Computed values

When monoclinic caesium dihydrogen phosphate (P2_1/m) (-1.5% axial strain in the [001] direction) is calculated with r2SCAN, the volume is 14.4 Å³ per atom. In the lab, unstrained CsH2PO4 (P21/m) shows a volume of 14.67 Å³/atom (diffraction).

When PdNiGe2 (Pmn2_1) (ε_biax = +0.75% in the (001) plane) is calculated with PET-OMat-S (machine-learned potential), the volume is 15.3 Å³ per atom.

When AgCu2Al (F-43m) (under 1.5 GPa pressure) is calculated with PBEsol, the volume is 13.3 Å³ per atom.

We ran MACE-MPA-0 (machine-learned potential) on Cu2GaScO4 (P-3m1) and found that its volume is 12.4 Å³ per atom.

We ran MACE-MPA-0 (machine-learned potential) on TiTa2NbO8 (Immm) (under 6 GPa pressure) and found that its volume is 11.5 Å³ per atom.

We ran PBE+U on KFe2F5 (C2/c) and found that its volume is 15.9 Å³ per atom.

When Cs2AgSbF6 (Fm-3m) is calculated with PBEsol, the volume is 19.5 Å³ per atom.

We ran MACE-MPA-0+D3(BJ) (machine-learned potential) on Li2TaNbO6 (R3) and found that its volume is 10.7 Å³ per atom.